Computed values

Calculations on a (100)-oriented orthorhombic Co$_{2}$Si surface (9.8 Å film) with GGA-PBE yield a work function Φ of 4.42 eV.
With LDA, we obtain for a (11-20)-oriented Ti$_{2}$C surface (#166) (7.7 Å film) a mean density of states in a window of roughly ±0.2 eV centred on E$_{F}$ of 0.979 states/eV per atom.
With HSE06@PBE, we obtain for InSbSe$_{3}$ (#160) a theoretical E$_{g}$ (direct) of 0.811 eV. In the lab, InSbSe3 (Pnma) shows a band gap of 0.92 eV (optical measurement).
With GGA-PBE, we obtain for the (100) surface of BaAl4 (I4/mmm) (13.6 Å film) a work function Φ of 3.43 eV.
With GGA-PBEsol, we obtain for MgZnAl$_{4}$O$_{8}$ (#216) a v$_{t}$ (polycrystal) of 4.970 km s⁻¹ and a θ$_{D}$ from elastic constants of 778.5 K.
With r²SCAN, we obtain for a (001) film of FeMoSi2 (about 9 Å thick (on the ordered crystal's own axes)) a mean density of states in a window of roughly ±0.2 eV centred on E$_{F}$ of 0.507 states/eV per atom, an electron spin polarization in an energy window around E$_{F}$ of -34.41 % and a largest atomic spin magnetic moment of 2.270 μ_B.
Calculations on a sheet of InSbSeTe2 with GGA-PBEsol (remark: doubtful) yield an E$_{vac}$ − E$_{VBM}$ of 5.44 eV.
Calculations on a neutral Ti monovacancy (V$_{Ti}$) in Hf$_{3}$ZrTi$_{2}$N$_{6}$ (#2) (24-atom cell) with GGA-PBEsol yield a mean density of states in a window of roughly ±0.4 eV centred on E$_{F}$ of 0.297 states/eV per atom.
With r²SCANh, we obtain for a 2D form of ZrSnS$_{4}$ (#10) (3 layers) an E$_{vac}$ − E$_{VBM}$ of 7.24 eV.
With GGA-PBE, we obtain for a (11-20)-oriented Ga$_{5}$P$_{2}$As$_{3}$ surface (#160) (4.0 Å film) an electron affinity χ of 3.69 eV.
Calculations on the (10-10) surface of wurtzite CdTe (P63mc) (11.9 Å film) with LDA yield an electron affinity χ of 4.27 eV. In the lab, CdTe (F-43m) shows an electron affinity of 4.28 eV.
With PBE+D3, we obtain for GeSSe (#156) a theoretical energy separation between the highest filled and lowest empty states of 0.000 eV.
Calculations on a (001)-oriented B20 AuBe surface (7.0 Å film) with GGA-PBEsol yield a work function Φ of 4.93 eV.
With GGA-PBEsol, we obtain for Ba$_{2}$TiMnO$_{6}$ (#225) (remark: not the ground state) a largest atomic spin magnetic moment of 2.586 μ_B.
Calculations on a (010)-oriented BiSeCl surface (#62) (4.2 Å film) with LDA (remark: doubtful: it includes the strain energy of another functional's geometry) yield a surface energy of 0.30 J/m².
With GGA-PBE, we obtain for a (100)-oriented tetragonal rutile VO$_{2}$ surface (4.5 Å film) (remark: doubtful: it includes the strain energy of another functional's geometry) a surface energy of 0.69 J/m².
Calculations on Ga substituting for Si in ZnSiN2 (R3m) (under -1.6% of biaxial strain in the (0001) plane (on the ordered crystal's own axes), 1 in 7) with GGA-PBE yield a lattice constant a of 3.040 Å, a unit-cell edge length c of 15.90 Å, an average nearest-neighbor distance at the doped site of 1.851 Å and a change in average atomic volume of 0.597 %.
Calculations on NaFeO$_{2}$ (#92) with r²SCAN yield a lattice constant a of 5.538 Å and a unit-cell edge length c of 7.156 Å. As measured, it has a = 5.621, c = 7.365 Å (γ, 1273 K, neutron powder diffraction).
Calculations on Te at the Br position (Te$_{Br}$) (site 2 of 4) in HfZrBr$_{8}$ (#3) (1 in 32) with optB88-vdW yield a net spin magnetization integrated over the cell of 1 μ_B and a largest atomic spin magnetic moment of 0.789 μ_B.
With GGA-PBEsol, we obtain for GaLu$_{2}$InO$_{6}$ (#146) a ρ of 8.646 g/cm^3, an avg. NN distance r$_{NN}$ of 2.059 Å, a lattice constant a of 5.423 Å, a unit-cell edge length c of 14.26 Å, a mean In–neighbor distance (6 nearest neighbors) of 2.196 Å and a mean Lu–neighbor distance (6 nearest neighbors) of 2.207 Å.
With PET-OMAD-S (machine-learned potential), we obtain for P at the Ge position (P$_{Ge}$) (site 3 of 7) in Ge$_{7}$Si (#160) (1 in 28) a substitution energy of 0.38 eV.
With GGA-PBEsol, we obtain for 4H-Au a mean density of states in a window of roughly ±0.2 eV centred on E$_{F}$ of 0.294 states/eV per atom and a Fermi-surface average of v$_{F}$ of 12.92 10⁵ m/s.
Calculations on NaNCO (#160) with GGA-PBE yield a lattice constant a of 3.682 Å and a unit-cell edge length c of 15.19 Å. Experimentally, it has a = 3.576, c = 15.1 Å.
With GGA-PBE, we obtain for the (110) surface of MoNiSi (F-43m) (7.9 Å film) an avg. NN distance r$_{NN}$ of 2.385 Å, a film thickness t from the outermost nuclear positions of 5.947 Å and a minimum atomic pair distance r$_{min}$ of 2.332 Å.
With r²SCAN, we obtain for a (10-10)-oriented CrFe$_{2}$ surface (#164) (13.7 Å film) (remark: doubtful: it includes the strain energy of another functional's geometry) a surface energy of 3.07 J/m².
Calculations on a (10-10)-oriented hexagonal Pd$_{2}$Si surface (5.6 Å film) with LDA yield a work function Φ of 5.01 eV. Experimentally, Pd2Si (P-62m) has a work function of 5.1 eV (approximate mid-value of reported values).
With LDA, we obtain for Mo$_{4}$IrPt$_{3}$ (#25) a ΔE$_{f}$ of -0.38 eV/atom.
Calculations on the (010) surface of W2MoSi6 (Fmmm) (7.9 Å film) with r²SCAN (remark: doubtful: it includes the strain energy of another functional's geometry) yield a surface energy of 2.52 J/m².
Calculations on CuZnSTe (R3m) with r²SCAN+rVV10 yield a mean density of states in a window of roughly ±0.2 eV centred on E$_{F}$ of 0.389 states/eV per atom and a Fermi-surface average of v$_{F}$ of 4.786 10⁵ m/s.
Calculations on a (100)-oriented SrCa$_{5}$ surface (#12) (13.0 Å film) with r²SCAN yield a mean density of states in a window of roughly ±0.2 eV centred on E$_{F}$ of 1.391 states/eV per atom.
With GGA-PBE, we obtain for a (11-20)-oriented CdZnSe$_{2}$ surface (#156) (8.4 Å film) an E$_{vac}$ − E$_{VBM}$ of 5.83 eV.
With GGA-PBEsol, we obtain for a (010)-oriented HfZrC$_{2}$ surface (#59) (9.3 Å film) an avg. NN distance r$_{NN}$ of 2.269 Å, a film thickness t from the outermost nuclear positions of 6.968 Å and a minimum atomic pair distance r$_{min}$ of 2.218 Å.